LDA run on B1 cerium monosulfide finished: volume = 21.6 Å³ per atom [experimental value: volume = 24.11 Å³/atom (diffraction)]
Stillinger-Weber (force field) run on CdZn3S4 (space group P3m1), -2.4% uniaxial strain along [1-100] finished: volume = 20.8 Å³ per atom
MACE-MPA-0 (machine-learned potential) run on Y2MnCoO6 (space group P-6m2, no. 187) (remark: not the ground state) finished: volume = 12.9 Å³ per atom
LDA run on NbTi2MoC4 (space group Cmm2, no. 35) finished: volume = 10.5 Å³ per atom
r²SCAN run on CaSrTi2O6 (space group Pmm2, no. 25), +2.25% uniaxial strain along [100] finished: volume = 11.9 Å³ per atom
Buckingham (force field) run on titania (space group Fd-3m, no. 227), -0.8% uniaxial strain along [001] finished: volume = 25.5 Å³ per atom [experimental value: unstrained TiO2 (P42/mnm): volume = 10.40 Å³/atom (diffraction)]
PW91 run on YSn3 (space group Fm-3m, no. 225) finished: volume = 28.0 Å³ per atom
PET-MAD-S 1.6 (machine-learned potential) run on ordered In0.8Ga0.2Bi (space group R3m, no. 160), +1.5% biaxial strain in the (0001) plane finished: volume = 38.0 Å³ per atom
LDA run on Ga3PAs2 (space group Cc, no. 9), +0.75% biaxial strain in the (010) plane finished: volume = 21.8 Å³ per atom
GGA-PBE run on Bi4Ti3O12 (space group C2/m) finished: volume = 13.4 Å³ per atom [experimental value: Bi4Ti3O12 (Fmmm): volume = 12.97 Å³/atom (diffraction)]
GGA-PBE run on Li2AgAl3O6 (space group C2/m, no. 12) finished: volume = 9.5 Å³ per atom
MACE-MPA-0 (machine-learned potential) run on CaZn2 (space group P6/mmm, no. 191), +1% biaxial strain in the (0001) plane finished: volume = 22.3 Å³ per atom